DFT results

- orthorhombic In$_3$AlAs$_2$Sb$_2$ (space group No. 35): BEEF-vdW (remark: without LO-TO splitting) ω$_{max}$(Γ) 290 cm⁻¹
- tetragonal Zr$_4$W (space group No. 87), on the lattice of Ta4W: vdW-DF3-opt1 near-Fermi-level density of states (DOS, window half-width ≈ 0.2 eV) 1.121 states/eV per atom
- C15 TiCo$_2$, +3.6% shear strain between [001] and [110]: r2SCAN meta-GGA (remark: without LO-TO splitting) ω$_{max}$(Γ) 387 cm⁻¹
- orthorhombic LaScO$_3$ (space group No. 62), -1.2% uniaxial strain along [010]: r2SCAN meta-GGA volume 13.3 Å3/atom [expt.: unstrained LaScO3 (Pnma): volume 13.31 Å³/atom (diffraction)]
- monoclinic PbZn$_4$Te$_3$Se$_2$ (space group No. 12): r²SCAN+SOC near-Fermi-level density of states (DOS, window half-width ≈ 0.2 eV) 0.113 states/eV per atom
- La2Pd2GeAs (space group P-6m2), at 4 GPa: DFT (PBEsol) volume 21.1 Å3/atom
- V5Pt (space group Cmmm): PET-OMat-S (machine-learned potential) shear modulus (VRH average) 68.88 GPa, VRH Young's modulus 185.3 GPa, VRH Poisson's ratio 0.345, longitudinal sound velocity v$_l$ (polycrystalline) 5.662 km/s, transverse sound velocity v$_t$ of the polycrystalline aggregate 2.752 km/s, elastic Debye temperature θ$_D$ 384.9 K
- orthorhombic PbGe$_2$Si$_5$ (space group No. 25): DFT-LDA E$_{form}$ 0.18 eV per atom
- WAl (space group P4/nmm), on the lattice of WSi: PET-MAD-S 1.6 (machine-learned potential) (remark: without LO-TO splitting) ω$_{max}$(Γ) 421 cm⁻¹
- monoclinic CsKPdO$_2$ (space group No. 12), on the lattice of KRbPdO2: HSE06 hybrid DFT calculated minimum direct band gap 3.336 eV
- hexagonal KTaSe$_2$ (space group No. 187): DFT-LDA E$_{form}$ -1.00 eV per atom
- hexagonal ordered LaCl$_{1.5}$I$_{1.5}$ (space group No. 174): PET-MAD-S 1.6 (machine-learned potential) (remark: without LO-TO splitting) ω$_{max}$(Γ) 232 cm⁻¹